DFT results

1. C12H4I4O2S4 in #2, at 3 gigapascals: optPBE-vdW V/N 15.2 Å3/atom; vs experimental value: C12H4I4O2S4 (P-1) at ambient pressure: volume = 17.76 Å³/atom (300 K, diffraction)
2. Pt4Zr3P4 in #121: PBEsol compression modulus 133 GPa
3. ordered In0.8Ga0.2P in #82: r2SCAN effective mass of electrons 0.08 m₀
4. Zn3Hg2MgTe6 in #156: HSEsol theoretical lowest direct band-gap energy E_dir 1.027 eV
5. Pt4VS6Se4 in #156: LDA DOS within ~0.4 eV of EF 0.275 states/eV per atom, degree of spin polarisation around EF 54.20 %, largest local spin magnetic moment μ_spin 1.386 Bohr magnetons
6. SnGaCuSe4 in #82: HSE06 V/N 25.4 Å3/atom
7. InBi in P4/nmm, +0.8% biaxial strain in the (110) plane: HSE06 (remark: doubtful: the k-mesh, or the interpolation on it, may be too coarse) DOS within ~0.2 eV of EF 0.115 states/eV per atom
8. Nb2Ta4C3 in #156: HISS+SOC theoretical VBM–CBM gap 0.00 eV